{"formula": "hexagonal TaNbSe₂Te₂", "sg": "P6̄m2", "case": "substitutional arsenic impurity at the selenium site (AsSe), 1-in-8 replacement", "xc": "PBE+D3(BJ)", "substitution energy [eV]": 1.45}
{"formula": "Zn2GeSiN4", "sg": "Pc", "case": "neutral Si interstitial, 32-atom cell, from the pure elements", "xc": "PBE+D3", "remark": "doubtful: it includes the strain energy of another functional's geometry", "E_form [eV]": 5.93}
{"formula": "orthorhombic MnInAlO₄", "sg": "Imma", "case": "neutral oxygen vacancy (VO) (next to 2 Al, 1 In and 1 Mn), 28-atom supercell, referenced to the pure elements", "xc": "GGA-PBE", "remark": "not the ground state; doubtful: it includes the strain energy of another functional's geometry", "E_form [eV]": 4.57}
{"formula": "SrCu2Ga", "sg": "R-3m", "xc": "revPBE+D3(BJ)", "density of states N(E) averaged over approximately E_F ± 0.2 eV [states/eV per atom]": 0.465, "average v_F [10⁵ m/s]": 6.437}
{"formula": "α-Pt₂Si", "case": "(100) surface, d_slab = 5.9 Å", "xc": "GGA-PBEsol", "surface energy σ [J/m^2]": 1.79}
{"formula": "tetragonal Cr₂Tl", "sg": "I4/mmm", "case": "(100) surface, d_slab = 7.6 Å", "xc": "r²SCAN", "remark": "doubtful", "density of states N(E) averaged over approximately E_F ± 0.2 eV [states/eV per atom]": 0.724}
{"formula": "monoclinic Al₂PAs", "sg": "Cm", "case": "(010) surface, d_slab = 9.9 Å", "xc": "PBE+D3", "ionization potential (IP) [eV]": 5.34}
{"formula": "rhombohedral In₄AlP₅", "sg": "R3m", "xc": "PET-OMat-S (machine-learned potential)", "elastic stiffness coefficient c44 [GPa]": 29.51, "isotropic Poisson ratio (VRH)": 0.272, "empirical Vickers hardness estimate [GPa]": 5.049, "isotropic aggregate V_P [km s⁻¹]": 5.030, "polycrystalline shear wave velocity [km s⁻¹]": 2.816, "θ_D from the mean sound velocity [K]": 318.1}
{"formula": "rutile MoO2", "sg": "P42/mnm", "case": "(001) surface, 6.7 Å film", "xc": "revPBE", "density of states N(E) averaged over approximately E_F ± 0.2 eV [states/eV per atom]": 0.214}
{"formula": "monoclinic SnSi₅", "sg": "C2/m", "case": "substitutional indium impurity at the tin site (InSn), dopant: In, 25%", "xc": "DFT-LDA", "a-axis length [angstrom]": 13.21, "b lattice parameter [angstrom]": 3.895, "c-axis length [angstrom]": 11.26, "doped-site bond distance d_avg, averaged over the 4 nearest neighbours [angstrom]": 2.531, "volume change per atom [%]": -0.351}
{"formula": "massicot (PbO)", "case": "neutral oxygen vacancy (VO), Pb-rich environment, 32 atoms per supercell", "xc": "DFT-LDA", "remark": "doubtful: it includes the strain energy of another functional's geometry", "E_form [eV]": 1.07}
{"formula": "W2MoSi6", "sg": "C2/m", "case": "(100) surface, 17.6 Å film", "xc": "GGA-PBEsol", "surface energy σ [J/m^2]": 2.74}
{"formula": "InGaSe₂", "case": "atomically thin sheet", "xc": "HSE", "EA [eV]": 3.69}
{"formula": "double perovskite Sr₂ZnWO₆", "sg": "P2₁/c", "case": "(010) surface, d_slab = 5.6 Å", "xc": "PBE0@PBE", "ionization potential (IP) [eV]": 6.89}
{"formula": "tetragonal NbSiAs", "sg": "P4/nmm", "case": "(100) surface, d_slab = 10.4 Å", "xc": "GGA-PBEsol", "workfunction [eV]": 4.52}
{"formula": "zinc blende AlSb", "xc": "r²SCAN", "volume [Å³/atom]": 29.5, "measured": "volume 28.86 Å³/atom (diffraction)"}
{"formula": "trigonal GaAl₂As₂Sb", "sg": "P3m1", "case": "neutral gallium vacancy (VGa), 24-atom supercell, referenced to the pure elements", "xc": "GGA-PBE", "remark": "doubtful: it includes the strain energy of another functional's geometry", "E_form [eV]": 2.50}
{"formula": "cubic ZnTe", "sg": "F4̄3m", "case": "(110) surface, d_slab = 4.4 Å", "xc": "PBE+D3", "remark": "doubtful: it includes the strain energy of another functional's geometry", "surface energy σ [J/m^2]": 0.36, "measured": "surface energy 0.56 J/m² ((110) face, fracture energy, fracture experiments)"}
{"formula": "1T-Sc₂CCl₂", "case": "atomically thin sheet, 1 ML", "xc": "HSEsol", "EA [eV]": 4.77}
{"formula": "paraelectric SbSI", "sg": "Pnma", "case": "neutral sulfur vacancy (VS), 24-atom supercell", "xc": "HSE06@PBE", "computed largest eigenvalue gap in the neighborhood of the Fermi level [eV]": 2.098, "computed HOMO-LUMO gap [eV]": 2.098, "measured": "undoped SbSI (Pnma): band gap 1.9 eV (powder, room-temperature diffuse reflectance)"}
{"formula": "trigonal Ga₂AlPAs₂", "sg": "P3m1", "xc": "PET-OMAD-S (machine-learned potential)", "lowest Γ-point phonon frequency excluding acoustic modes (imaginary reported as negative) [cm^-1]": 53.05}
{"formula": "trigonal NbWS₂Se₂", "sg": "P3m1", "case": "neutral sulfur vacancy (VS) (next to 3 Nb), 24-atom supercell", "xc": "PBE+D3(BJ)", "mean radial shift ⟨Δr⟩ of the defect's first neighbours (negative if inward) [angstrom]": 0.139, "displacement d_max of the most displaced host atom [angstrom]": 0.210}
{"formula": "InGaS3", "sg": "R3c", "case": "(11-20) surface, 12.7 Å film", "xc": "r²SCAN", "EA [eV]": 5.10}
{"formula": "monoclinic NiAl₅", "sg": "C2/m", "xc": "r²SCAN", "computed VBM–CBM gap [eV]": 0.00}